Simulation summary

## TbNi₉Ge₂ in I4₁/amd
PBE results
lattice constant a: 9.875 Å
lattice constant c: 6.258 Å

## PtNi₃Si₄ in Pm, -1.6% (001) biaxial strain
PBEsol results
lattice constant a: 5.146 Å
lattice constant b: 3.354 Å
lattice constant c: 11.52 Å
density: 8.072 g/cm³
mean distance to the nearest neighbour: 2.296 Å
shortest distance from Ni to its first shell of neighbours: 2.214 Å

## Mn2FeCo in P4/mmm
PBEsol results
lattice constant a: 2.787 Å
lattice constant c: 5.593 Å
density: 8.586 g/cm³
mean distance to the nearest neighbour: 2.411 Å
shortest distance from Fe to its first shell of neighbours: 2.406 Å
longest distance from Fe to its first shell of neighbours: 2.406 Å

## BST 50/50 (BaSrTi₂O₆) in Amm2, -2.4% (001) biaxial strain
PBEsol results
lattice constant a: 7.650 Å
lattice constant b: 5.445 Å
lattice constant c: 5.681 Å
density: 5.848 g/cm³
mean distance to the nearest neighbour: 2.045 Å
shortest distance from O to its first shell of neighbours: 1.873 Å

## Ge3Si in P-6m2, -2% uniaxial strain along [0001]
PBEsol results
lattice constant a: 3.980 Å
lattice constant c: 12.75 Å
density: 4.670 g/cm³
mean distance to the nearest neighbour: 2.407 Å
shortest distance from Si to its first shell of neighbours: 2.349 Å
longest distance from Si to its first shell of neighbours: 2.418 Å

## zinc pyroarsenate (Zn₂As₂O₇) in C2/m, -1.2% (010) biaxial strain
PBE results
lattice constant a: 6.695 Å
lattice constant b: 8.734 Å
lattice constant c: 4.817 Å
density: 4.788 g/cm³
mean distance to the nearest neighbour: 1.774 Å
shortest distance from As to its first shell of neighbours: 1.708 Å

## BaSrHf₂O₆ in I4̄2m
PBE results
lattice constant a: 5.862 Å
lattice constant c: 8.376 Å
density: 7.823 g/cm³
mean distance to the nearest neighbour: 2.225 Å

## RbAu₅ in P6/mmm
r2SCAN results
lattice constant a: 5.845 Å
lattice constant c: 4.461 Å
density: 13.47 g/cm³
mean distance to the nearest neighbour: 2.893 Å
shortest distance from Au to its first shell of neighbours: 2.797 Å
longest distance from Au to its first shell of neighbours: 2.922 Å
measured: a = 5.762, c = 4.442 Å (diffraction)